r²SCAN+D3(BJ) predicts that a sheet of Pd3S8V2 in P-3m1, trigonal (3L) has an energy of cleavage of 0.49 J m-2. HSE06 predicts that Pt2Sn5 in R-3m, rhombohedral (remark: doubtful: it includes the strain energy of another functional's geometry) has a formation energy of -0.38 eV atom⁻¹. r2SCAN gives a (110)-oriented surface of CuRh5 in C2/m, monoclinic (d_slab = 13.6 Å) a work function Φ of 4.60 eV. rVV10 gives a sheet of scandium tantalate in P2/m, monoclinic (1-layer) a formation energy of -3.09 eV atom⁻¹. rev-vdW-DF2 gives Se substituting for O (site 1 of 3) in Sr2SnO4 in P42/ncm (1 in 16) a calculated width of the largest electronic gap close to EF of 1.719 eV and a calculated energy gap between occupied and unoccupied states of 1.719 eV. In experiments on undoped Sr2SnO4 (Cmce), the optical gap is 4.6 eV (roughly, at an unstated temperature, by optical absorption). r2SCAN gives a neutral vacant Pt site (VPt) (next to 7 Co, 1 Ni and 4 Pt) in Co5NiPt6 in Immm, orthorhombic (cell size N_atoms = 36) a N(E) within ~0.4 eV of EF of 0.811 states/eV per atom, a DOS spin polarization near EF of -59.02 % and a largest atomic spin magnetic moment of 2.249 Bohr magnetons. HSE06 predicts that the (11-20) surface of Co4PtNi in P6/mmm (8.0 Å film) (remark: doubtful: it includes the strain energy of another functional's geometry) has a specific surface energy of 1.62 J m-2. PBEsol gives Sr substituting for Mo in MoP in P3m1 (1 in 18) a N(E) within ~0.4 eV of EF of 0.417 states/eV per atom. LDA predicts that Hf4Mo3Nb4Ta in I4mm, tetragonal has a N(E) within ~0.4 eV of EF of 1.268 states/eV per atom. HSE06 gives BaCdS2 in Pnma, orthorhombic (remark: doubtful: it includes the strain energy of another functional's geometry) a formation energy of -1.53 eV atom⁻¹. OFR2 predicts that a neutral O vacancy (site 3 of 5) in SrPb3Ti4O12 in Amm2 (40-atom cell, from the pure elements) (remark: doubtful: it includes the strain energy of another functional's geometry) has an E_form of 5.32 eV. r²SCAN+SOC predicts that a Ce-on-Ba substitution (CeBa) in NaCl-type barium oxide (with 12.5% cerium) (remark: doubtful: the moment doesn't fit the electron count, so bands are partly filled on this k-mesh) has a total spin moment per cell of 0.947 Bohr magnetons, a largest atomic spin magnetic moment of 0.852 Bohr magnetons and a maximum absolute local orbital moment of 0.178 Bohr magnetons. r2SCAN predicts that Bi substituting for Ti (next to 2 C and 4 N) in TiHfCN in Pmm2 (1 in 8) has a substitution energy of 7.44 eV. PBEsol predicts that a (110)-oriented surface of AuBa2P in Fm-3m, cubic (d_slab = 11.0 Å) has a calculated energy gap of 0.53 eV. r²SCAN+SOC predicts that the (010) surface of Sr3RuC4 in C2/m (7.5 Å film) has a work function Φ of 2.52 eV. EV93 gives a Sb-on-Ge substitution (SbGe) (8-fold site) in Co7Ge3Si in P3m1, trigonal (with 16.7% antimony) a N(E) within ~0.4 eV of EF of 1.086 states/eV per atom, a DOS spin polarization near EF of -33.04 % and a largest atomic spin magnetic moment of 1.159 Bohr magnetons. PBEsol predicts that the (100) surface of FeB in Cmcm (4.2 Å film) has a specific surface energy of 3.68 J m-2. r2SCAN predicts that the (110) surface of Bi2SeO6 in Ccce (8.0 Å film) has a calculated lowest direct bandgap of 3.145 eV. HSE03 predicts that Ba2LaPd4Sn3 in P-4m2, tetragonal has a N(E) within ~0.4 eV of EF of 0.520 states/eV per atom. r2SCAN predicts that a (100)-oriented surface of CuNiO2 in C2/m, monoclinic (d_slab = 4.8 Å) (remark: doubtful) has a valence band maximum below the vacuum level of 5.08 eV. HSE06 gives ordered In0.8Ga0.2Te in Immm, orthorhombic (remark: doubtful) a N(E) within ~0.2 eV of EF of 0.399 states/eV per atom. PBEsol predicts that InGaAl10N10As2 in P1 has a formation energy of -0.95 eV atom⁻¹. HSEsol predicts that a (001)-oriented surface of Cr4S8Sn in F-43m, cubic (d_slab = 5.0 Å) has a largest atomic spin magnetic moment of 2.983 Bohr magnetons. r2SCAN gives Ga substituting for Fe (next to 9 Fe and 3 Mn) in MnFe2Co2 in P3m1 (25% Ga) a N(E) within ~0.4 eV of EF of 0.818 states/eV per atom, a DOS spin polarization near EF of -61.70 %, a total spin moment per cell of 22.53 Bohr magnetons and a largest atomic spin magnetic moment of 3.601 Bohr magnetons. PBEsol predicts that ZrTaSi in P-62m has a calculated energy gap of 0.00 eV. r2SCAN gives a (110)-oriented surface of NbRuTaW in F-43m, cubic (d_slab = 4.5 Å) a specific surface energy of 2.81 J m-2. PBEsol gives a Mn-on-Mo substitution (MnMo) (4-fold site) in β′-molybdenum trioxide (site fraction 1/8) a lattice constant a of 7.246 Å, a lattice parameter b of 7.529 Å, a length of lattice vector c of 10.56 Å, a ⟨dNN⟩ (dopant site, 4-fold coordination) of 1.713 Å and a relative change in volume per atom of -2.701 %. HSE06 predicts that a neutral vacant In site (Va_{In}) in InMg2O6V in R3, rhombohedral (cell size N_atoms = 40) (remark: doubtful) has a calculated width of the largest electronic gap close to EF of 1.863 eV. rSCAN predicts that PoS2 in Fm-3m, cubic has a calculated energy gap of 0.00 eV. HSE06 gives a (110)-oriented surface of BeGeSb2 in I-42d, tetragonal (d_slab = 4.1 Å) a calculated energy gap of 1.01 eV. SOGGA predicts that Zn substituting for B (next to 3 N) in B5N4As in Imm2 (1 in 25) (remark: doubtful: it includes the strain energy of another functional's geometry) has a substitution energy of 2.23 eV. PBEsol gives Al2As3Ga in Cmc21, orthorhombic a formation energy of -0.38 eV atom⁻¹.